Simulation summary

Cs<sub>2</sub>RbCuSiTe<sub>4</sub> [Cm, no. 8] was studied in r2SCAN, where its shear modulus equals 6 GPa and its Young's modulus equals 16 GPa.
Within r2SCAN+rVV10, the gold sulfide AuS [P2<sub>1</sub>/c, no. 14] (temperature: 300) is found to have a lattice thermal conductivity in its best direction at 300 K by the Boltzmann equation in r2SCAN of 12.60 W/(m K), a mean lattice thermal conductivity with one isotope of each element at 300 K by the Boltzmann equation in r2SCAN of 11.05 W/(m K), a share of the heat-carrying phonons' scattering that is by four-phonon collisions at 300 K by the Boltzmann equation in r2SCAN of 10.0 %, a free path beyond which half of the heat is carried at 300 K by the Boltzmann equation in r2SCAN of 58.9 nm, a lattice thermal conductivity along a at 300 K by the Boltzmann equation in r2SCAN of 12.60 W/(m K) and a lattice thermal conductivity along b at 300 K by the Boltzmann equation in r2SCAN of 8.83 W/(m K).
Within r2SCAN, ZnRh2O4 [Fd-3m] (temperature: 300) is found to have a lattice thermal conductivity in its best direction at 300 K by the Boltzmann equation in r2SCAN of 52.62 W/(m K), a mean lattice thermal conductivity with one isotope of each element at 300 K by the Boltzmann equation in r2SCAN of 54.85 W/(m K), a share of the heat-carrying phonons' scattering that is by four-phonon collisions at 300 K by the Boltzmann equation in r2SCAN of 6.2 %, a free path beyond which half of the heat is carried at 300 K by the Boltzmann equation in r2SCAN of 180.5 nm, a lattice thermal conductivity along a at 300 K by the Boltzmann equation in r2SCAN of 52.62 W/(m K) and a lattice thermal conductivity along b at 300 K by the Boltzmann equation in r2SCAN of 52.62 W/(m K).
Within r2SCAN, the (031) facet of cobalt nickel boride Co<sub>2</sub>NiB [Pnma, no. 62] is found to have a work function of 4.92 eV.
Within Boltzmann equation in PET-OMat, on a structure that the potential relaxed and DFT didn't, with Mg's mass set to 50.9, MgVF4 [Pnma] (temperature: 300, mass of: Mg, mass: 50.9) is found to have a mean lattice thermal conductivity at 300 K by the Boltzmann equation in a learned potential, with one element's mass changed of 7.76 W/(m K), a lattice thermal conductivity in its best direction at 300 K by the Boltzmann equation in a learned potential, with one element's mass changed of 13.56 W/(m K), a lattice thermal conductivity in its worst direction at 300 K by the Boltzmann equation in a learned potential, with one element's mass changed of 4.53 W/(m K), a ratio of the best direction's lattice thermal conductivity to the worst's at 300 K by the Boltzmann equation in a learned potential, with one element's mass changed of 2.99, a mean lattice thermal conductivity with one isotope of each element at 300 K by the Boltzmann equation in a learned potential, with one element's mass changed of 7.82 W/(m K) and a mean width of the phonons, as a share of their frequency, at 300 K by the Boltzmann equation in a learned potential, with one element's mass changed of 1.70 %.
Within HSEsol, AlAs<sub>3</sub>Te<sub>6</sub> [Cm, no. 8] is found to have a formation energy of -0.14 eV/atom.
Li<sub>2</sub>CuNbSe<sub>2</sub>S<sub>2</sub> [Cmm2, no. 35] (temperature: 300) was studied in r2SCAN, where its lattice thermal conductivity along c at 300 K by the Boltzmann equation in r2SCAN equals 8.34 W/(m K).
MnVO<sub>3</sub>-II was studied in r2SCAN+U, where its volume equals 10.0 Å³/atom.
Within r2SCAN, Sr18PdTi6Ge2O36 [Fmmm] is found to have a volume of 13.5 Å³/atom.
Na<sub>3</sub>BSe<sub>3</sub> [C2/c, no. 15] was studied in HSE06, where its formation energy equals -0.89 eV/atom.
The (110) facet of copper cobalt oxide CuCo<sub>2</sub>O<sub>4</sub> [I4<sub>1</sub>/amd, no. 141] was studied in r2SCAN, where its ionization energy equals 5.29 eV.
In the lab, LaNbO4 (C2/c) shows a bulk modulus of 111 GPa (high-pressure study to 3.3 GPa). LaNbO4 [P21] was studied in r2SCAN, where its bulk modulus equals 134 GPa.